[PBE] Sn2GeSeTe2 in P3m1, #156: formation energy = -0.25 eV per atom
[PBE] B2 potassium iodide: formation energy = -1.54 eV per atom [measured: KI (Fm-3m): formation enthalpy -327.9 kJ/mol (compiled standard enthalpy)]